Task: estimate the PBEsol result for the (001) surface of FePtSi2 in P21 (4.7 Å film) (remark: doubtful: the gap is so narrow that the bands may be crossed or inverted).
Answer: computed energy band gap 0.02 eV

Q: What does PET-OMat-S (machine-learned potential) give for Cu2Ag2In3Sn in Pmm2?
A: The bulk modulus B_0 is 59 GPa.

Q: What does PBE give for a sheet of lead bromide in R-3m (3 layers thick)?
A: The electron affinity is 4.47 eV.

Task: estimate the r2SCAN result for the (10-11) surface of hexagonal La2O2S in P-3m1 (9.3 Å film).
Answer: electron affinity 1.72 eV

Task: estimate the PBE0@PBE result for the (10-10) surface plane of wurtzite aluminum phosphide (13.4 Å thick layer).
Answer: electron affinity 3.38 eV

Q: What does PBE give for a neutral Sb antisite on the Ga site (next to 2 As and 2 Sb) in Ga3As2Sb in Cm (supercell size: 30 atoms, reference: pure elements)?
A: The E_f is 2.03 eV.

Q: What does LDA give for a sheet of W2S3Se in P2/m (2 layers thick)?
A: The electron affinity is 4.40 eV.

Q: What does PBEsol give for YBiV2O8 in I-4m2?
A: The highest zone-center phonon frequency of the computed cell is 878.1 cm^-1 and the enthalpy of mixing ΔH_mix from the I41/amd end members BiVO4 and YVO4 is 5.322 meV/atom.

Q: What does LDA give for a neutral Zn interstitial in ZnO in F-43m (32-atom cell, Zn-rich) (remark: doubtful: it includes the strain energy of another functional's geometry)?
A: The E_f is 2.09 eV.

Task: estimate the rev-vdW-DF2 result for LiCa4B3N6 in Im-3m.
Answer: computed energy band gap 2.17 eV

Task: estimate the SevenNet-l3i5 (machine-learned potential) result for ThMn2Ge2 in I4/mmm (remark: without LO-TO splitting).
Answer: highest-frequency Γ mode without LO–TO splitting 217 cm^-1

Task: estimate the PET-OMat-S (machine-learned potential) result for Cs3La3Si2I4 in Cc.
Answer: isotropic shear modulus μ (Hill approximation) 5.92 GPa and aggregate Young's modulus Y (VRH) 15.75 GPa

Q: What does PET-OMAD-S (machine-learned potential) give for GeSn3Si2N8 in Pm?
A: The isotropic shear modulus μ (Hill approximation) is 48.32 GPa, the aggregate Young's modulus Y (VRH) is 130.6 GPa, the highest zone-center phonon frequency of the computed cell is 941.6 cm^-1, the isotropic Poisson ratio (VRH) is 0.351, the empirical-model Hv is 7.297 GPa and the longitudinal acoustic velocity (polycrystalline average) is 6.389 km/s.

Task: estimate the PBEsol result for the neutral H interstitial in B2CS in R3m (28-atom simulation cell).
Answer: largest host-atom relaxation distance 0.531 Å

Task: estimate the optB88-vdW result for a neutral Si vacancy (next to 3 Ge and 1 Si) in Si3Ge5 in Pmm2 (+0.75% biaxial strain in the (100) plane (cubic {110}), 32-atom supercell).
Answer: computed electronic gap between occupied and empty levels 0.000 eV

Task: estimate the PET-OMAD-S (machine-learned potential) result for a neutral Ga antisite on the P site in Ga4P3N in P-43m (supercell size: 32 atoms, reference: pure elements).
Answer: E_f 2.10 eV

Q: What does HSE06@PBE give for the (10-10) surface plane of hexagonal InGaO3 in P6_3/mmc (5.7 Å thick layer)?
A: The electron affinity is 4.52 eV.

Task: estimate the PBE result for the (100) surface plane of orthorhombic dinickel silicide (7.4 Å thick layer).
Answer: density of states within about 0.2 eV of the Fermi energy 0.645 states/eV per atom

Task: estimate the PBEsol result for the (001) surface of rock-salt SnSe in Fm-3m (9.0 Å film).
Answer: electron affinity 3.97 eV
When SnSe (orthorhombic (GeS-type, Pnma)) is measured, the electron affinity is 4.03 eV ((100) face, photoemission plus optical absorption).

Q: What does PBEsol give for a (001) film of Li2AgSn2 (slab thickness of about 10 Å, indexed in the ordered cell, Li atoms nearest the surface replaced with Cd) (remark: doubtful)?
A: The density of states within about 0.2 eV of the Fermi energy is 0.533 states/eV per atom.

Task: estimate the PET-OMat-S (machine-learned potential) result for In replacing Bi (site 7 of 8) in Bi4S3Se3 in Pm (1/16 substitution) (remark: doubtful: it includes the strain energy of another functional's geometry).
Answer: energy of substitution 0.02 eV

Task: estimate the PBEsol result for the (001) surface of NiCu2 in I4/mmm (21.1 Å film) (remark: doubtful).
Answer: density of states within about 0.2 eV of the Fermi energy 0.675 states/eV per atom

Task: estimate the LDA result for a sheet of SnGe3Se4 in P2_1/m (2 layers thick).
Answer: electron affinity 4.06 eV

Task: estimate the PBEsol result for a neutral Pt vacancy (site 1 of 3) in TiPt3Si4 in Pm (32-atom simulation cell).
Answer: density of states within about 0.4 eV of the Fermi energy 0.498 states/eV per atom

Task: estimate the PBE result for the (001) surface of rutile SnO2 in P42/mnm (6.5 Å film).
Answer: electron affinity 6.11 eV
As measured, SnO2 (P42/mnm) has an electron affinity of 4.8 eV.

Q: What does rSCAN give for a neutral H interstitial in Pb2SnSe3 in P2/m (24-atom cell, from the pure elements) (remark: doubtful: it includes the strain energy of another functional's geometry)?
A: The E_f is 1.29 eV.

Task: estimate the PBEsol result for the (11-20) surface plane of AlBN2 in R3m (5.7 Å thick layer) (remark: doubtful: the cells may differ in a second way, such as a distortion that only some of them made, so their differences needn't come from the stated change).
Answer: computed energy band gap 2.65 eV

Task: estimate the r2SCAN result for Sn2Ge2Te3Se in Cm (remark: doubtful: the cell and its end members may not have kept one structure).
Answer: enthalpy of mixing ΔH_mix from the Cm end members SnGeTe2 and SnGeSe2 3.711 meV/atom

Q: What does PBEsol give for HfZrTi2O8 in I-4?
A: The computed widest DOS gap near the Fermi level E_F is 3.161 eV and the computed electronic gap between occupied and empty levels is 3.161 eV.

Q: What does LDA give for the (11-20) surface of RbAsF6 in R-3 (7.6 Å film)?
A: The computed minimum direct band gap is 5.422 eV.

Task: estimate the AM05 result for the (10-10) surface plane of epsilon-tantalum nitride in P-62m (7.5 Å thick layer) (remark: doubtful: it includes the strain energy of another functional's geometry).
Answer: surface energy σ 3.12 J m⁻²

Task: estimate the r2SCAN result for Mg2Hg2Se2TeS in Pm.
Answer: CBM effective mass 0.09 m₀